{"formula": "TeI4", "sg": "I41/amd", "case": "+2.4% biaxial strain in the (001) plane", "xc": "HSE06+D3", "remark": "doubtful: the step to a band edge, which was taken from another method's bands, may not hold here", "theoretical direct band gap [eV]": 2.629}
{"formula": "tetragonal KAgC2", "sg": "P42/mmc", "xc": "DFT (PBEsol)", "strong-absorption onset (α = 10 μm⁻¹) [eV]": 2.808, "reflectance at 589 nm [%]": 15.03, "refractive index n (λ = 589 nm)": 2.266, "extinction coefficient at 589 nm": 0.000, "refractive index n (λ = 193 nm)": 1.565, "extinction coefficient at 193 nm": 0.680}
{"formula": "rhombohedral Ta2VFe3", "sg": "R-3m", "case": "120° magnetic order", "xc": "DFT-LDA", "remark": "doubtful", "volume per atom [Å³/atom]": 12}
{"formula": "C8H6N2O2S4", "sg": "P-1", "case": "at 2 GPa", "xc": "rVV10", "volume per atom [Å³/atom]": 11, "measured": "C8H6N2O2S4 (P-1) at ambient pressure: volume = 12.81 Å³/atom (298 K, diffraction)"}
{"formula": "monoclinic Sr2SnH8", "sg": "C2/m", "case": "-2% equibiaxial strain in (001)", "xc": "PET-OMAD-S (machine-learned potential)", "volume per atom [Å³/atom]": 14}
{"formula": "tetragonal HfRhPtZn", "sg": "I-4m2", "xc": "r2SCAN meta-GGA", "lattice parameter a [Å]": 4.146, "c [Å]": 7.217, "theoretical density [g/cc]": 14.51, "avg. NN distance rNN [Å]": 2.748}
{"formula": "cubic SrNbF6", "sg": "Fm-3m", "xc": "DFT (PBEsol)", "remark": "without LO-TO splitting", "highest-frequency Γ mode without LO–TO splitting [cm-1]": 623}
{"formula": "tetragonal Pt4Co4Ga", "sg": "I4/mmm", "xc": "PBEsol+DMFT", "theoretical band-gap energy [eV]": 0.0}
{"formula": "orthorhombic NbOBr3 (niobium oxytribromide)", "sg": "Aem2", "xc": "rev-vdW-DF2", "hole effective mass (harmonic mean over directions) [mₑ]": 1.657}
{"formula": "Co4N", "sg": "Pm-3m", "case": "-2% uniaxial strain along [001]", "xc": "MS-PBEl", "magnetic moment per atom [μ_B/atom]": 1.2}
{"formula": "rhombohedral Bi4Se3", "sg": "R-3m", "case": "in the Bi4Te3 lattice", "xc": "WC", "theoretical band-gap energy [eV]": 0.0}
{"formula": "monoclinic Hf3Se4Te2", "sg": "C2/m", "xc": "rev-vdW-DF2", "volume per atom [Å³/atom]": 27}